First-principles data

BaTaTe3 (P6_3/mmc, No. 194), at 1.5 GPa by DFT-PBEsol -> volume 29.9 Å³ per atom
niobium-three-tin (Nb3Sn) (Pm-3m, No. 221), at 6 GPa by DFT (r2SCAN) -> volume 18.1 Å³ per atom [measured: Nb3Sn (Pm-3n) at ambient pressure: volume = 18.33 Å³/atom (diffraction)]